Compound, Space group, measured, Method, Remark, Result
Ag2SnBi, P4/mmm, -, DFT (r2SCAN), -, density of states at the Fermi level 0.38 per eV per atom
Ba2NiSn6, P-3m1, -, DFT (r2SCAN), -, λ at the reflectance dip 520 nm; reflectivity at the dip wavelength 51 %
CrNi3Pd4, C2/m, -, DFT (r2SCAN), -, occupation n_3d per Cr atom 4.8; centre of gravity of the occupied Cr 3d states with respect to the Fermi energy -2.15 eV; occupation n_3d per Ni atom 8.7; centre of gravity of the occupied Ni 3d states with respect to the Fermi energy -1.90 eV; occupation n_4d per Pd atom 9.3; centre of gravity of the occupied Pd 4d states with respect to the Fermi energy -3.27 eV
tetragonal Ti5 V1 Zn4, "P4/mmm, #123", -, DFT (r2SCAN), "With all its spins parallel, the crystal lies 65 meV per spin above this order in r2SCAN, which is far less than in the model. So its spins don't follow the model, and none of these values can be relied on", Néel temperature T_N 227 K; mean-field ordering temperature 702 K; energy span of the magnon dispersion 312 meV; maximum spin-wave velocity 34 km s⁻¹
hexagonal Ho1 Pt1 Sn1, "P6̄2m, #189", volume 21.00 Å³/atom (diffraction), DFT (r2SCAN), -, mean atomic volume 21.3 Å³ per atom
tetragonal O4 Pd1 V1, "I4₁md, #109", -, DFT (r2SCAN), -, mean atomic volume 10.2 Å³ per atom
Cs6US6, R-3, -, r2SCAN+rVV10, -, G-modulus 11.1 GPa; Young modulus 28.9 GPa; Poisson's coefficient ν 0.30; ρ_calc 4.60 g/cm³; modulus of hydrostatic compression 22.7 GPa; A^U 2.1
h-gallium monotelluride, -, "GaTe (P63/mmc): smallest direct gap 1.45 eV (film, optical transmission)", GW (G0W0 from r2SCAN), -, computed VBM–CBM gap 1.16 eV
tetragonal Ru2 Si2 Tb1, "I4/mmm, #139", -, DFT (r2SCAN), -, Tb 5d contribution to N(E_F) in states per eV per Tb atom 0.53; Ru 4d contribution to N(E_F) in states per eV per Ru atom 0.48; Si 3p contribution to N(E_F) in states per eV per Si atom 0.17
Tl2YP2S7, C2/c, -, r2SCAN+rVV10, -, computed minimum direct band gap 2.47 eV; computed E_gap with SO coupling 2.39 eV
tetragonal Ca4 Ge1 P4, "P4₂/nmc, #137", -, DFT (r2SCAN), -, magnitude of e²qQ/h at the Ge site 0.462 MHz; highest ν_NQR(Ge) 0.077 MHz; EFG V_zz (P) 8.80 ×10²¹ V/m²; η of the EFG at P 0.37
Cs3Tl2I3Br2, I4/mmm, -, hybrid DFT (HSE06), -, computed minimum direct band gap 4.00 eV; computed E_gap with SO coupling 3.52 eV; computed spin-orbit-corrected direct band-gap energy 3.84 eV